DFT results

Task: estimate the HSE result for a (001)-oriented tetragonal S1 Sn1 surface (space group P4/nmm) (5.7 Å thick film).
Answer: calculated lowest direct bandgap 1.847 eV
Measurements on bulk S1 Sn1 (orthorhombic puckered-layer (Pmcn), Pnma) find a smallest direct gap of 1.28 eV (300 K, polarized reflection/transmission).

Q: What does r²SCAN give for the (001) surface of SnO2 (space group Pnma) (5.6 Å film)?
A: The calculated lowest direct bandgap is 2.083 eV.
As measured, SnO2 (P42/mnm) has a band gap of 3.6 eV (n-type).

Task: estimate the HISS+SOC result for a (100)-oriented monoclinic ordered InP0.6Sb0.4 surface (space group C2) (9.7 Å thick film).
Answer: calculated lowest direct bandgap 1.720 eV

Task: estimate the HSE result for a (110)-oriented monoclinic Br4 Cl2 Te1 Tl2 surface (space group C2/m) (11.9 Å thick film).
Answer: calculated lowest direct bandgap 3.240 eV

Task: estimate the HSE result for a (100)-oriented orthorhombic Ag2 S3 surface (space group Fdd2) (6.0 Å thick film).
Answer: calculated lowest direct bandgap 1.985 eV

Task: estimate the MGGAC result for the (100) surface plane of avogadrite (KBF4) (space group Pnma) (13.0 Å thick film) (remark: doubtful).
Answer: calculated lowest direct bandgap 8.669 eV

Task: estimate the rVV10 result for a sheet of trigonal S6 Sn2 Te1 (space group P-31m) (thickness of 2 layers).
Answer: calculated lowest direct bandgap 1.308 eV

Task: estimate the HISS+SOC result for a (110)-oriented cubic Ag1 Bi1 Sr1 surface (space group F-43m) (7.5 Å thick film).
Answer: calculated lowest direct bandgap 0.768 eV

Task: estimate the GGA-PBEsol result for a (100)-oriented tetragonal Al1 In1 Sr1 Te4 surface (space group P4/nbm) (8.2 Å thick film).
Answer: calculated lowest direct bandgap 1.575 eV

Task: estimate the r²SCAN+D3(BJ)-ATM result for a (010)-oriented monoclinic ordered Sc0.2In0.8N surface (space group Cm) (3.5 Å thick film).
Answer: calculated lowest direct bandgap 1.321 eV

Q: What does HSE12 give for ZnBr2 (space group I-42d)?
A: The calculated lowest direct bandgap is 5.016 eV.

Q: What does HSE give for a (11-20)-oriented rhombohedral Al2 As3 Ga3 N2 surface (space group R3m) (3.7 Å thick film)?
A: The calculated lowest direct bandgap is 2.967 eV.